First-principles data

formula & symmetry & system & experiment & functional & volume [Å3/atom] \\
\hline
monoclinic PtPdTe4 & P21/c & - & - & r2SCAN meta-GGA & 24.6 \\
triclinic HfTiSi2N4O2 & P1 & - & - & DFT (PBE) & 13.8 \\
monoclinic W4MoC5 & Cm & at 20 GPa & - & r2SCAN meta-GGA & 10.0 \\
tetragonal TiTaO4 & P-421m & -1.5% equibiaxial strain in (001) & - & DFT (PBEsol) & 11.0 \\
rock-salt BaTe & Fm-3m & - & volume = 42.62 Å³/atom (diffraction) & PET-OMAD-S (machine-learned potential) & 41.9 \\
tetragonal CsKHCl & P4mm & uniaxial [001] strain of +2.4% & - & optB88-vdW & 33.5 \\
trigonal Ta3Nb5N8 & P3m1 & +3% equibiaxial strain in (0001) & - & r2SCAN meta-GGA & 11.4 \\
cubic barium aluminum tantalate & Fm-3m & - & - & DFT (PBE) & 13.1 \\